{"formula": "MgSbSe3", "sg": "R-3", "xc": "PBE+D3", "remark": "doubtful", "m_e* [m₀]": 0.15}
{"formula": "L10 MnPt", "case": "+2% biaxial strain parallel to (001)", "xc": "PET-OMat-S (machine-learned potential)", "remark": "doubtful: it relaxed to a cell whose proportions differ from the given one's by over 8%", "volume per atom [A^3/atom]": 15.2, "expt.": "unstrained MnPt (P4/mmm): volume = 13.79 Å³/atom (diffraction)"}
{"formula": "Cd3Br4Cl2", "sg": "P-1", "case": "-3.6% biaxial strain in the (100) plane, other dimensions held", "xc": "r²SCAN+D3(BJ)", "average nearest-neighbor distance ⟨d_NN⟩ [Å]": 2.677, "min. Br–1NN distance [Å]": 2.734, "distance from bromine to the furthest atom in its first coordination sphere [Å]": 2.754}
{"formula": "CsCl-type TiFe", "xc": "EAM (force field)", "remark": "without LO-TO splitting", "maximum zone-center phonon frequency (no LO-TO splitting) [1/cm]": 267}
{"formula": "ZrPbGeSiO8", "sg": "P2, monoclinic", "xc": "MACE-MPA-0 (machine-learned potential)", "remark": "without LO-TO splitting", "maximum zone-center phonon frequency (no LO-TO splitting) [1/cm]": 692}
{"formula": "Zr2TiN3", "sg": "P21/m", "case": "-1% biaxial strain in the (010) plane", "xc": "GGA-PBEsol", "distance from titanium to the furthest atom in its first coordination sphere [Å]": 2.183, "out-of-plane strain ε_⊥ for the (010) orientation [%]": 0.685}
{"formula": "LuFe6Ge3Si3", "sg": "P-6m2, hexagonal", "case": "+1.6% strain applied along the [0001] axis", "xc": "GGA-PBEsol", "remark": "doubtful", "strain energy per atom [meV per atom]": 2.829}
{"formula": "1T-SnSSe", "xc": "PBE+D3", "m_e* [m₀]": 0.36}
{"formula": "BrF3", "sg": "Cmc2_1, orthorhombic", "case": "+3% strain applied along the [001] axis", "xc": "GW (G0W0@PBEsol)", "computed band-gap energy [eV]": 5.45}
{"formula": "ReO3-type AlF3", "case": "initial space group R32", "xc": "GW (G0W0@PBEsol)", "computed band-gap energy [eV]": 12.20, "expt.": "AlF3 (R-3c): band gap = 11.0 eV (approximate value)"}
{"formula": "BN", "sg": "Fm-3m, cubic", "xc": "GFN1-xTB (tight binding)", "compression modulus [GPa]": 374, "expt.": "BN (cubic, F-43m): bulk modulus = 400 GPa"}
{"formula": "NiAl4", "sg": "R-3m, rhombohedral", "xc": "LAK", "density of electronic states g(E) within roughly 0.2 eV on either side of the Fermi level [states/eV per atom]": 0.363}
{"formula": "ZrGeN2", "sg": "P4/mmm, tetragonal", "xc": "r2SCAN meta-GGA", "density of electronic states g(E) within roughly 0.2 eV on either side of the Fermi level [states/eV per atom]": 0.367, "⟨v_F⟩ [10⁵ m/s]": 7.009}
{"formula": "As2P5Cl3", "sg": "Cm, monoclinic", "xc": "PET-OMat-S (machine-learned potential)", "remark": "doubtful: it includes the strain energy of another functional's geometry", "formation enthalpy [eV per atom]": -0.14}
{"formula": "Fe3PtNi3", "sg": "R3m, rhombohedral", "case": "+2.4% biaxial strain parallel to (0001)", "xc": "GGA-PBE", "remark": "doubtful", "strain energy per atom [meV per atom]": 13.66}
{"formula": "KLaSn2O6", "sg": "P4/mmm", "case": "+2% biaxial strain in the (110) plane", "xc": "GGA-PBE", "out-of-plane strain ε_⊥ for the (110) orientation [%]": -1.351}
{"formula": "KNaCo4Se4", "sg": "C2/m, monoclinic", "case": "-0.75% biaxial strain parallel to (001)", "xc": "GGA-PBE", "volume per atom [A^3/atom]": 19.0}
{"formula": "PtPd3Ni2Si3", "sg": "Amm2, orthorhombic", "case": "+2% strain applied along the [001] axis", "xc": "optB88-vdW", "density of electronic states g(E) within roughly 0.2 eV on either side of the Fermi level [states/eV per atom]": 0.210}
{"formula": "TaVCN", "sg": "R3m, rhombohedral", "xc": "GGA-PBEsol", "formation enthalpy [eV per atom]": -0.89}
{"formula": "In2GaAlO6", "sg": "Cm", "xc": "DFT-LDA", "remark": "doubtful: it includes the strain energy of another functional's geometry", "formation enthalpy [eV per atom]": -2.16}
{"formula": "V6Cu2CO", "sg": "P4/mmm, tetragonal", "case": "+3% biaxial strain parallel to (001)", "xc": "GGA-PBE", "volume per atom [A^3/atom]": 12.5}
{"formula": "Au3CuSn4", "sg": "C2/m, monoclinic", "case": "-1% biaxial strain parallel to (001)", "xc": "GGA-PBE", "density of electronic states g(E) within roughly 0.2 eV on either side of the Fermi level [states/eV per atom]": 0.345, "strain energy per atom [meV per atom]": 1.322, "average in-plane normal stress (+ tensile, − compressive) [GPa]": -0.915}
{"formula": "CdIn2Se4", "sg": "I-42m", "case": "at 1.5 GPa", "xc": "GGA-PBE", "ΔV/V [%]": -4.981}
{"formula": "perovskite RbMnF3", "case": "ε_biax = -4.5% in the (001) plane, all other strains zero", "xc": "BLYP+U", "highest spin moment of any atom [μ_B]": 4.603}
{"formula": "TaSiC2", "sg": "P3m1, trigonal", "case": "-2.4% biaxial strain parallel to (0001)", "xc": "GGA-PBEsol", "unit cell dimension a [Å]": 3.117, "c-axis lattice parameter [Å]": 16.70, "calculated density [g/cm^3]": 8.265, "average nearest-neighbor distance ⟨d_NN⟩ [Å]": 1.941, "min. C–1NN distance [Å]": 1.876, "distance from carbon to the furthest atom in its first coordination sphere [Å]": 2.146}
{"formula": "HfZrTi2NbN5", "sg": "Imm2, orthorhombic", "case": "-1% strain applied along the [010] axis", "xc": "PET-OMAD-S (machine-learned potential)", "volume per atom [A^3/atom]": 10.4}
{"formula": "TiGe", "sg": "F-43m, cubic", "xc": "r2SCAN meta-GGA", "computed band-gap energy [eV]": 0.42}
{"formula": "Fe2Co3Pd3", "sg": "R-3m", "xc": "PW91", "density of electronic states g(E) within roughly 0.2 eV on either side of the Fermi level [states/eV per atom]": 0.959, "spin polarization near E_F [%]": -71.67, "highest spin moment of any atom [μ_B]": 2.990}
{"formula": "hexagonal La2O3", "sg": "P-3m1, trigonal", "xc": "r2SCAN meta-GGA", "remark": "without LO-TO splitting", "maximum zone-center phonon frequency (no LO-TO splitting) [1/cm]": 441, "expt.": "highest zone-centre phonon = 408 cm⁻¹ (single crystal, Raman spectroscopy)"}
{"formula": "ScInAl2N4", "sg": "P2/m, monoclinic", "xc": "GGA-PBEsol", "min. In–1NN distance [Å]": 2.245, "distance from indium to the furthest atom in its first coordination sphere [Å]": 2.267}
{"formula": "Mo2RuCoSi2", "sg": "Pmmm, orthorhombic", "case": "ε_biax = +2.4% in the (001) plane, all other strains zero", "xc": "GGA-PBE", "average nearest-neighbor distance ⟨d_NN⟩ [Å]": 2.466, "min. Si–1NN distance [Å]": 2.423, "distance from silicon to the furthest atom in its first coordination sphere [Å]": 3.027}
{"formula": "In8P3As2Sb3", "sg": "Pm", "case": "+3% biaxial strain in the (100) plane", "xc": "GGA-PBEsol", "distance from indium to the furthest atom in its first coordination sphere [Å]": 2.864, "out-of-plane strain ε_⊥ for the (100) orientation [%]": -1.951}